C3H8AgN5O2 (P21): theory against experiment

Volume: calculated: r2SCAN+rVV10 9.44 Å³/atom | expt.: 10.47 Å³/atom (296 K, diffraction)